Calculated properties

Compound & Symmetry & Case & Method & Remark & Result & observed \\
\hline
orthorhombic WSi2 & Immm & substitutional aluminum on the silicon site (Al_Si), -0.5% biaxial strain in the (100) plane, 1/18 doping & GGA-PBE & doubtful: it includes the strain energy of another functional's geometry & substitution energy E_sub 0.13 eV & - \\
ZrMoSi & Fmmm & (110) surface, 8.8 Å film & GGA-PBE & - & mean NN distance 2.604 Å; film thickness t from the outermost nuclear positions 7.700 Å; min. internuclear distance 2.538 Å & - \\
rhombohedral Au5Sb & R32 & neutral nitrogen interstitial (N_i), supercell size: 24 atoms & GGA-PBEsol & - & density of electronic states g(E) within roughly 0.4 eV on either side of the Fermi level 0.320 states/eV per atom & - \\
monoclinic ordered Sn0.25Si0.75O2 & C2 & - & GGA-PBEsol & doubtful & directional harmonic mean hole mass ⟨1/m_h*⟩⁻¹ 4.050 m0 & - \\
trigonal InSb & P3m1 & substitutional oxygen on the antimony site (O_Sb), 1 out of 18 & GGA-PBEsol & doubtful & total spin moment per cell 0.198 Bohr magnetons; largest atomic spin magnetic moment 0.010 Bohr magnetons & - \\
orthorhombic ZrSrBaO4 & Cmcm & - & GGA-PBEsol & - & atomic volume 15.9 Å3/atom & - \\
D023 Al3Zr & - & - & r²SCAN & - & atomic volume 17.2 Å3/atom & volume 17.26 Å³/atom (diffraction) \\
monoclinic NbAsP & C2/m & substitutional selenium on the phosphorus site (Se_P), 1 out of 12 & r²SCAN & - & density of electronic states g(E) within roughly 0.4 eV on either side of the Fermi level 0.149 states/eV per atom & - \\
Sn2SSe3 & Pm & sheet, 1 layer & rev-vdW-DF2 & doubtful & conduction band minimum below the vacuum level 5.64 eV & - \\
tetragonal ZnBeCaGe2 (100) surface & P4/nmm & 6.1 Å slab & GGA-PBE & - & density of electronic states g(E) within roughly 0.2 eV on either side of the Fermi level 0.424 states/eV per atom & - \\
monoclinic ordered InP0.5As0.5 & Pm & - & GGA-PBEsol & - & atomic volume 26.8 Å3/atom & - \\
HfGa & P-6m2 & (11-20) surface, 6.2 Å film & GGA-PBEsol & doubtful: it includes the strain energy of another functional's geometry & surface energy γ 1.44 J/m^2 & - \\
rhombohedral Al2Ga2ScLu3O12 & R3 & - & SevenNet-0 (machine-learned potential) & - & C44 74.71 GPa; max. Γ phonon freq. (computed cell) 674.3 cm^-1 & - \\
Ni2B & I4/mcm & (100) surface, 7.4 Å film & GGA-PBEsol & - & density of electronic states g(E) within roughly 0.2 eV on either side of the Fermi level 0.707 states/eV per atom & - \\
2H-PbI2 & P-3m1 & - & PBE+D3(BJ) & - & direction-averaged optical dielectric constant 6.274; orientationally averaged refractive index in the long-wavelength limit 2.505 & electronic permittivity 7.2 (single crystal, in the basal plane, 300 K, spectroscopic ellipsometry), refractive index 2.7 \\
tetragonal PtCo2Fe3 & P4/mmm & - & SevenNet-0 (machine-learned potential) & - & lowest q = 0 optical phonon frequency ν_opt (minus sign if imaginary) 69.14 cm^-1 & - \\